Simulation summary

compound, symmetry, system, method, remark, theoretical smallest direct gap [eV], observed
Ge2S3, No. 148, +1% uniaxial strain along [0001], r2SCAN+rVV10, -, 0.675, -
CsIF6, R-3m, -, LDA, -, 4.123, -
Cu2ZnSnS3Se, No. 1, "+2% uniaxial strain along [010], other dimensions held", HSE06, -, 1.136, -
NaBa2AgBr6, No. 146, at 2 GPa, HSE06, -, 4.215, -
Na2MgHgF6, No. 146, +1% uniaxial strain along [1-100], HSE06, -, 5.073, -
LiIn2AsTe2, I-4m2, -, M08-SO, -, 2.480, -
LiHgBiF6, P3, +1% uniaxial strain along [0001], HISS, -, 6.307, -
orthorhombic BaTiO3, -, -, HSE06, -, 4.185, "BaTiO3 (tetragonal, P4mm): smallest direct gap 3.05 eV (single crystal, 298 K, from k^2 extrapolation, optical absorption edge)"
alpha-CF4, -, at 1 GPa, HSE06+D3, -, 12.15, -
Al4TeSeS2, R3m, -, DD-r2SCANH, -, 2.567, -
Ra3SrSe4, No. 65, on the lattice of Ra3SrS4, HSE06, -, 2.738, -
Mg2OS, Pmmn, at 2 GPa, vdW-DF2, -, 3.125, -
BaScS2F, P4/mmm, -, mTASK, -, 2.916, -
chalcopyrite BeGeN2, -, +1.6% biaxial strain in the (001) plane, GLLB-SC, -, 5.037, "unstrained BeGeN2 (Pmc21): band gap 4.9 eV (powder, diffuse reflectance)"
InGa3Al2Sb6, No. 25, -, HSE12, -, 1.163, -
HAlO2, No. 160, -, LDA, doubtful: the cell isn't fully relaxed, 6.133, -
CsCl-type KH, Pm-3m, -, HSE06, -, 4.750, -
Ca3STe2, I4/mmm, on the lattice of Sr3STe2, HSE06, -, 2.991, -
W3MoS3Se5, P3m1, -, r2SCAN0, -, 1.886, -
CsRbCaI4, No. 107, -, HSE06, -, 4.820, -
AlBN2, No. 31, -1% biaxial strain in the (001) plane, LDA, -, 4.725, -
Mg2ZnCdTe4, No. 6, -2.4% biaxial strain in the (001) plane, B1WC, -, 2.412, -
N3SO2F, No. 9, at 1 GPa, r2SCAN+D4, -, 4.957, -
Cs3RbTe2, No. 115, -1.5% biaxial strain in the (001) plane, DD-RSH-CAM+SOC, -, 3.490, -